Compound & Symmetry & System & Method & Result & lab value \\
\hline
La2GeCl2 & P-3m1 & - & GGA-PBE & mean atomic volume 32.9 Å^3/atom & - \\
RbGeBr3 & P4/mbm & - & r2SCAN+rVV10 & magnetization M 0.00 μB/atom & - \\
UPuO$_{4}$ & P4/mmm, tetragonal & - & r²SCAN & maximum local magnetic moment 4.06 μ_B; spontaneous magnetization 0.88 T; magnitude of the spin polarization at the Fermi level 100 %; energy change from FM to the most stable non-FM ordering 20 meV per magnetic atom & - \\
rhombohedral Sb2Te3 & R-3m & - & r2SCAN with spin-orbit coupling & signed inversion gap at the r2SCAN level (positive if normal, negative if inverted) -0.36 eV & - \\
SrRuO3 & Pnma & - & r²SCAN & mean atomic volume 12.1 Å^3/atom & volume 12.08 Å³/atom (diffraction) \\
Mg$_{2}$ZnN$_{2}$ & I4/mmm, tetragonal & - & HSE & calculated electronic band gap 2.50 eV & - \\
GdPd & Pm$\bar{3}$m, cubic & - & r²SCAN & shear modulus μ 29 GPa; E-modulus 78 GPa & - \\
RbScCrF$_{6}$ & P4mm, tetragonal & - & r2SCAN+U & magnetization M 0.00 μB/atom & - \\
Mg$_{2}$Cr$_{3}$O$_{8}$ & P6$_{3}$mc, hexagonal & - & r2SCAN+U & maximum local magnetic moment 1.78 μ_B; spontaneous magnetization 0.52 T; energy change from FM to the most stable non-FM ordering 1 meV per magnetic atom & - \\
Mg$_{5}$Ni$_{3}$Sb & P1, triclinic & - & r²SCAN & formation enthalpy -0.20 eV atom⁻¹ & - \\
K2InH2(BH4) & P21/c & element: H & r2SCANh & average binding energy of the H atoms 0.63 eV atom⁻¹; volume expansion on H insertion, relative to the empty host 60.9 %; calculated energy gap E$_{g}$ of the framework with all H atoms removed 0.00 eV & - \\
KMgGeS$_{3}$ & Cm, monoclinic & - & r²SCAN & mean atomic volume 23.8 Å^3/atom & - \\
LiAuSb & F-43m & - & GGA-PBE & ρ$_{calc}$ 8.29 g/cm^3; energy relative to competing phases -80 meV/atom; cohesive energy per atom 2.92 eV atom⁻¹; N(E$_{F}$) 0.40 per eV per atom & - \\
ScAl(BO$_{3}$)$_{2}$ & P312, trigonal & - & r²SCAN & mean atomic volume 9.1 Å^3/atom & - \\
Mg3Sb2 & P-3m1 & - & HSEsol & calculated electronic band gap 0.60 eV & band gap 0.82 eV (α, 298 K) \\
KVBr$_{3}$ & Pnma, orthorhombic & - & r2SCAN+rVV10 & maximum local magnetic moment 2.48 μ_B; spontaneous magnetization 0.00 T; energy change from FM to the most stable non-FM ordering -100.1 meV per magnetic atom & - \\